Computed values

| Formula | Space group | Functional | Volume per atom [Å³ per atom] | observed |
|---|---|---|---|---|
| Cr<sub>2</sub>MnZnN | Amm2, #38 | r²SCAN | 13 | - |
| MgCu2-type ZrV<sub>2</sub> | - | r²SCAN | 17 | volume = 17.23 Å³/atom (diffraction) |
| V<sub>2</sub>OF<sub>5</sub> | P1, #1 | r2SCAN+U | 13 | - |
| (H<sub>3</sub>O)Br·H<sub>2</sub>O | P2<sub>1</sub>/c, #14 | r2SCAN+rVV10 | 11 | - |
| Rb4NpPu3O12 | Immm | r²SCAN | 16 | - |
| LiCuPtO<sub>4</sub> | Imma, #74 | r²SCAN | 11 | - |
| Ti<sub>2</sub>VCuN | P4/mmm, #123 | r²SCAN | 13 | - |
| RbBeInF<sub>4</sub> | P2<sub>1</sub>/m, #11 | r²SCAN | 18 | - |
| BaLaAuTeSe<sub>2</sub> | Cmcm, #63 | r2SCAN+rVV10 | 31 | - |
| C<sub>14</sub>H<sub>18</sub>MgO<sub>6</sub> | P2<sub>1</sub>/c, #14 | r2SCAN+rVV10 | 9 | - |
| AmS<sub>3</sub> | P2<sub>1</sub>/m, #11 | r2SCAN+rVV10 | 24 | - |
| CrZrTiO<sub>6</sub> | P4<sub>2</sub>nm, #102 | r2SCAN+U | 11 | - |
| NiPtCuGa | Pmmm, #47 | r²SCAN | 13 | - |
| C22H26Br2CuN2O4 | P-1 | r2SCAN+rVV10 | 10 | - |
| Ca4Ni3Ga | Pmm2 | r²SCAN | 23 | - |
| Pd<sub>12</sub>Au<sub>3</sub>Zn | P4/mmm, #123 | r²SCAN | 15 | - |
| copper manganite | Imma, #74 | r2SCAN+U | 11 | CuMn2O4 (Fd-3m): volume = 10.25 Å³/atom (diffraction) |
| NiAsO2 | P1 | r2SCAN+U | 13 | - |
| Ce4PSe3 | Cmmm | r2SCAN+rVV10 | 27 | - |
| NiPd<sub>2</sub> | I4/mmm, #139 | r²SCAN | 14 | - |
| PrO(NO3) | Aem2 | r2SCAN+rVV10 | 13 | - |
| Ba<sub>8</sub>PN<sub>3</sub>Br<sub>4</sub> | R-3m, #166 | r2SCAN+rVV10 | 31 | - |
| Y<sub>2</sub>PtZn<sub>16</sub> | R3m, #160 | r²SCAN | 15 | - |
| Hf<sub>6</sub>Fe<sub>5</sub>Cu | Immm, #71 | r²SCAN | 16 | - |